When Sm2MnIr2 (C2/m, monoclinic) is calculated with DFT (PBEsol), the net spin moment is 2.26 μ_B/atom. When MnAgGa2Te4 (I-42m, tetragonal) is calculated with DFT-LDA, the net spin moment is 0.51 μ_B/atom. We ran r2SCAN meta-GGA on RuNi3Cu2 (P3m1, trigonal) and found that its net spin moment is 0.37 μ_B/atom. When PdF2-type NiF2 (spins up-up-down-down) is calculated with PBEsol+U, the net spin moment is 0.00 μ_B/atom. We ran MS-PBEl on RaFe2Bi2 (I4/mmm, tetragonal) and found that its net spin moment is 1.04 μ_B/atom. When FeNi5 (P4/mmm, tetragonal) (+1% biaxial strain in the (001) plane) is calculated with HSEsol, the net spin moment is 1.12 μ_B/atom. We ran DFT (PBE) on Nb3Co4B5C2 (Cmcm, orthorhombic) and found that its net spin moment is 0.00 μ_B/atom. We ran DFT (PBEsol) on MnH12TeO9 (R3, rhombohedral) (at 3 GPa) and found that its net spin moment is 0.22 μ_B/atom. When MnCo2Ni9 (P4/mmm, tetragonal) (at 4 GPa) is calculated with r2SCAN meta-GGA, the net spin moment is 1.18 μ_B/atom. When MgLa2MoO6 (R-3, rhombohedral) is calculated with r²SCAN+SOC, the net spin moment is 0.20 μ_B/atom. When UFeS3 (Cmcm, orthorhombic) (+0.8% uniaxial strain along [001]) is calculated with DFT (PBEsol), the net spin moment is 0.40 μ_B/atom. We ran LDA+U on Pb2FeTaO6 (P4/mmm) (-1.2% biaxial strain in the (110) plane) (remark: not the ground state) and found that its net spin moment is 0.50 μ_B/atom. We ran r2SCAN meta-GGA on Mn4P3 (C2/m, monoclinic) (at 12 GPa) and found that its net spin moment is 1.26 μ_B/atom. When CrVMoN3 (P3m1, trigonal) (on the lattice of CrVZrN3) is calculated with SOGGA11 (remark: doubtful), the net spin moment is 0.22 μ_B/atom. As measured, Mn3Ge (D0_22, I4/mmm) has a saturation moment per atom of 0.23 μB (298 K, composition Mn3.4Ge). We ran r²SCAN+SOC on Mn3Ge (Pm-3m) (spins parallel) and found that its net spin moment is 1.78 μ_B/atom. When Nb2CoAl3 (Cmmm, orthorhombic) is calculated with r2SCAN meta-GGA, the net spin moment is 0.28 μ_B/atom. We ran HSE06 hybrid DFT on WCrSi4C6 (P3m1, trigonal) (+0.8% biaxial strain in the (0001) plane) and found that its net spin moment is 0.18 μ_B/atom. When Ba2GdSbO6 (P4/mmm, tetragonal) (P4/mmm order with 67% unlike pairs) is calculated with DFT (PBEsol), the net spin moment is 0.70 μ_B/atom. When CoAl2SO8 (Cmmm, orthorhombic) is calculated with r2SCAN meta-GGA, the net spin moment is 0.08 μ_B/atom. We ran WC on MnNiSn4 (P4/mmm) (remark: not the ground state) and found that its net spin moment is 0.57 μ_B/atom. When La2CoCrO6 (R-3, rhombohedral) is calculated with PBEsol+U, the net spin moment is 0.30 μ_B/atom. When Mn3NbZn8 (P3m1, trigonal) (on the lattice of Ti3NbZn8) is calculated with r2SCAN meta-GGA, the net spin moment is 0.79 μ_B/atom. When HfTi2VO8 (C222, orthorhombic) (-0.8% biaxial strain in the (100) plane) is calculated with DFT (PBEsol), the net spin moment is 0.08 μ_B/atom. We ran DFT-LDA on FeCo5Al4 (P4/mmm, tetragonal) (at 20 GPa) and found that its net spin moment is 0.46 μ_B/atom. When Mo3VS3Se5 (P3m1, trigonal) is calculated with r²SCAN+D3(BJ), the net spin moment is 0.08 μ_B/atom. As measured, unstrained CuAs2O4 (tetragonal trippkeite (schafarzikite type), P42/mbc) has a saturation moment per atom of 0.15 μB (1.85 K, SQUID magnetization). We ran PBE0 on trippkeite (CuAs2O4) (+1.5% biaxial strain in the (110) plane) and found that its net spin moment is 0.14 μ_B/atom. When MnSnS3 (P21/m, monoclinic) (spins alternating (010) planes) is calculated with optB88-vdW, the net spin moment is 0.00 μ_B/atom. When Cu2Cr3SbSe8 (R-3m, rhombohedral) (spins up-up-down) is calculated with AM05, the net spin moment is 0.19 μ_B/atom. We ran r²SCAN+rVV10 on CrBrI2 (Cmcm) (remark: not the ground state) and found that its net spin moment is 0.75 μ_B/atom. When Co6RuNi (Pmm2, orthorhombic) is calculated with DFT (PBEsol), the net spin moment is 1.18 μ_B/atom. We ran DFT-LDA on CrIBr2 (C2, monoclinic) (spins alternating (100) planes) and found that its net spin moment is 0.00 μ_B/atom. We ran r2SCAN meta-GGA on K2BaMnV2O8 (P-3m1, trigonal) (+2% biaxial strain in the (11-20) plane) and found that its net spin moment is 0.36 μ_B/atom.